Simulation summary

hexagonal Pt3Pd3Ge2Si (space group P-6) by DFT-HSE06 → density of states within about 0.2 eV of the Fermi energy 0.155 states/eV per atom
monoclinic Ba2CN2BrCl (space group Cm) by DFT-HSE06 → E_f -1.6 eV per atom
monoclinic barium tin sulfide Ba2SnS4 (space group P21/m) by DFT-PBEsol → average volume per atom 29 Å³ per atom; vs expt.: Ba2SnS4 (Pna21): volume 29.54 Å³/atom (diffraction)
orthorhombic tantalum tungsten zirconium carbide Ta2WZrC4 (space group Cmmm) by MACE-MPA-0 (machine-learned potential) → compression modulus 369 GPa